{"compound": "LiO (lithium peroxide)", "space_group": "P4_2/mnm", "system": "+0.8% uniaxial strain along [100]", "method": "AM05", "volume per atom [Å³/atom]": 10, "measured": "unstrained LiO (P63/mmc): volume 8.47 Å³/atom (diffraction)"}